r2SCAN+D3(BJ) predicts that monoclinic Al4Se3S (Cm, monoclinic) (remark: without LO-TO splitting) has a highest-frequency Γ mode without LO–TO splitting of 474 cm⁻¹.

r²SCAN predicts that Ga3B2Bi5 (I-4m2) (remark: without LO-TO splitting) has a highest-frequency Γ mode without LO–TO splitting of 466 cm⁻¹.

MACE-MPA-0 (machine-learned potential) gives tetragonal CrCoPt2 (P4/mmm, tetragonal) (remark: without LO-TO splitting) a highest-frequency Γ mode without LO–TO splitting of 224 cm⁻¹.

HSE06 gives Z-phase TaCrN (P4/nmm) (+1.5% biaxial strain in the (001) plane) (remark: without LO-TO splitting) a highest-frequency Γ mode without LO–TO splitting of 602 cm⁻¹.

PBEsol gives rhombohedral La2OSeF2 (R-3m, rhombohedral) (remark: without LO-TO splitting) a highest-frequency Γ mode without LO–TO splitting of 500 cm⁻¹.

PET-OMat-S (machine-learned potential) gives trigonal Al5InAs6 (P-31m, trigonal) (-3% uniaxial strain along [1-100], other dimensions held) (remark: without LO-TO splitting) a highest-frequency Γ mode without LO–TO splitting of 291 cm⁻¹.

PBEsol gives wurtzite-stannite copper zinc silicon sulfide (at 2.5 GPa) (remark: without LO-TO splitting) a highest-frequency Γ mode without LO–TO splitting of 526 cm⁻¹.

Stillinger-Weber (force field) gives rhombohedral Cd4HgSTe4 (R3m, rhombohedral) (remark: without LO-TO splitting) a highest-frequency Γ mode without LO–TO splitting of 331 cm⁻¹.

PBEsol predicts that orthorhombic Nb5Ni (Cmmm, orthorhombic) (-1% biaxial strain in the (001) plane) (remark: without LO-TO splitting) has a highest-frequency Γ mode without LO–TO splitting of 255 cm⁻¹.

PET-OMAD-S (machine-learned potential) gives cubic Nb3Sb (Pm-3n, cubic) (remark: without LO-TO splitting) a highest-frequency Γ mode without LO–TO splitting of 233 cm⁻¹. Measurements on Nb3Sb (Pm-3n) find a highest zone-centre phonon of 264.6 cm⁻¹ (single crystal, 33 K, Raman scattering).

HSE06 predicts that orthorhombic NbGa (Cmcm, orthorhombic) (remark: without LO-TO splitting) has a highest-frequency Γ mode without LO–TO splitting of 306 cm⁻¹.

PET-MAD-S 1.6 (machine-learned potential) predicts that La2Y2PSbBi2 (P2/m) (+2.4% biaxial strain in the (100) plane) (remark: without LO-TO splitting) has a highest-frequency Γ mode without LO–TO splitting of 200 cm⁻¹.

N12 predicts that Na2HgSe2 (I4/mmm) (remark: without LO-TO splitting) has a highest-frequency Γ mode without LO–TO splitting of 253 cm⁻¹.

SevenNet-l3i5 (machine-learned potential) predicts that tetragonal Au4Pd3 (I4/mmm, tetragonal) (on the lattice of Au4Cu3) (remark: without LO-TO splitting) has a highest-frequency Γ mode without LO–TO splitting of 210 cm⁻¹.

r²SCAN predicts that rhombohedral KAg2SbCl6 (R-3, rhombohedral) (remark: without LO-TO splitting) has a highest-frequency Γ mode without LO–TO splitting of 246 cm⁻¹.

PET-OMat-S (machine-learned potential) predicts that Be3ZnSe4 (P-43m) (at 7.5 GPa) (remark: without LO-TO splitting) has a highest-frequency Γ mode without LO–TO splitting of 597 cm⁻¹.